Experimentally, AlCo (Pm-3m) has a Debye temperature of 630 K (calorimetric, adiabatic low-temperature calorimetry). PET-MAD-S 1.6 (machine-learned potential) predicts that B2 AlCo (Pm3̄m) has a longitudinal sound speed in the polycrystalline material of 7.444 km/s, a S-wave velocity of the polycrystalline material of 4.751 km/s and an elastic-constant Debye temperature T_D of 694.4 K.
LDA gives monoclinic Fe₂STe (P2₁/m) a density of states within about 0.2 eV of the Fermi energy of 0.701 states/eV per atom, a spin polarisation near the Fermi level of -16.60 % and a maximum local spin moment of 1.431 μ_B.
PBE+D3(BJ) predicts that monoclinic InAlSe₂Te (Cm) has a unit-cell edge length a of 6.826 Å, a lattice parameter b of 3.874 Å, a cell parameter along the c axis of 9.632 Å, a mass density of 5.572 g/cm³, a mean nearest-neighbour distance of 2.619 Å and a conventional unit cell angle β of 90.28 deg.
rVV10 gives a P_Se center (site 4 of 4) in orthorhombic WHf₃Se₈ (Pmm2) (1 in 16) a density of states within about 0.4 eV of the Fermi energy of 0.427 states/eV per atom.
PBEsol gives the (100) tetragonal Zn₅S₄Te surface (I4̄m2) (3.9 Å film) a mean nearest-neighbour distance of 2.269 Å and a minimum distance between any two atoms of 2.228 Å.
LDA predicts that a 2D sheet of trigonal HfTe₂ (P3̄m1) (2 layers) has a density of states within about 0.2 eV of the Fermi energy of 0.285 states/eV per atom.
LDA predicts that the (100) surface of YRh2Si2 (I4/mmm) (6.0 Å film) has a work function Φ of 4.18 eV.
PBE predicts that the (100) surface of AuCu2Sn (Ama2) (6.7 Å film) has a work function Φ of 4.51 eV.